Simulation summary

## VAl in Cmmm, No. 65
PBEsol+DMFT results
maximum long-time d-shell magnetic moment in the paramagnetic phase: 0.256 μB
largest instantaneous d-shell magnetic moment: 1.879 μB
m*/m_band: 1.318

## NbPt in P4/mmm, No. 123
PBEsol results
incompressibility: 256 GPa

## MgRhZn in Pm, No. 6
HISS results
DOS near EF (about ±0.2 eV): 0.258 states/eV per atom

## NbGaF6 in P312, +0.8% biaxial strain in the (0001) plane
SevenNet-0 (machine-learned potential) results
remark: doubtful: it relaxed to a cell whose proportions differ from the given one's by over 8%
mean atomic volume: 19 Å3/atom

## fcc palladium, -0.8% uniaxial strain along [111]
GFN1-xTB (tight binding) results
mean atomic volume: 16 Å3/atom
measured: unstrained Pd (Fm-3m): volume 14.75 Å³/atom (diffraction)

## InPS3Se in P1
PBEsol results
mean atomic volume: 25 Å3/atom

## InGa2AlP4 in C2/m, on the lattice of InGa2AlAs4
r²SCAN+SOC results
DOS near EF (about ±0.2 eV): 0.317 states/eV per atom

## Nb2Pd in Fmmm, No. 69, +1% biaxial strain in the (100) plane, other dimensions held
PBEsol results
remark: without LO-TO splitting
maximum zone-center phonon frequency (no LO-TO splitting): 221 cm-1